DFT results

According to HSE06+D3(BJ), C<sub>14</sub>H<sub>22</sub>Cl<sub>2</sub>Cu<sub>2</sub>N<sub>4</sub>O<sub>2</sub> (space group P-1, triclinic) (at p = 2 GPa) has a calculated energy band gap of 1.5 eV. As measured, unstrained CuInS2 (I-42d) has a band gap of 1.5 eV (optical absorption and thermoreflectance). According to MS2, CuAu-type copper indium disulfide (uniaxial [110] strain of +1%) (remark: doubtful: the gap is so narrow that the bands may be crossed or inverted) has a calculated energy band gap of 0.1 eV. According to PBEsol, Nb<sub>3</sub>InN (space group Cmcm, orthorhombic) has a calculated energy band gap of 0.0 eV. At the HSE06 level, Ba<sub>2</sub>SnTiO<sub>6</sub> (space group Fm-3m, cubic) (uniaxial [110] strain of -1.5%) shows a calculated energy band gap of 4.6 eV. At the LDA level, BeHgCuS3 (space group Imm2) shows a calculated energy band gap of 0.0 eV. According to r2SCAN, Ru<sub>6</sub>Zn<sub>5</sub>Sn (space group Cmmm, orthorhombic) has a calculated energy band gap of 0.0 eV. At the MVS level, Ba2LuBiAu2Te6 (space group C2/m) shows a calculated energy band gap of 1.3 eV. According to HSE06, CsAl<sub>5</sub>S<sub>8</sub> (space group C2/m, monoclinic) has a calculated energy band gap of 3.0 eV.